DFT results

BaPt (P63/mmc), (11-20) surface, 7.5 Å film by PBEsol → γ_surf 0.8 J m⁻²
monoclinic InGa₂Al₃P₆ (100) (C2), d_slab = 5.9 Å by LDA → calculated lowest direct bandgap 0.725 eV
cubic Cu₃SbSe₄ (P-43m), Sb_Se (q = 0) center, supercell of 32 atoms by r2SCAN → average outward displacement of the defect's nearest neighbors 0.112 angstrom, max. displacement of host atoms 0.168 angstrom
KMnF3 (Pnma) by HSE06 (remark: not the ground state) → largest local spin magnetic moment μ_spin 4.471 μ_B [measured: ordered moment 4.8 μB (for Mn, 10 K, neutron powder diffraction)]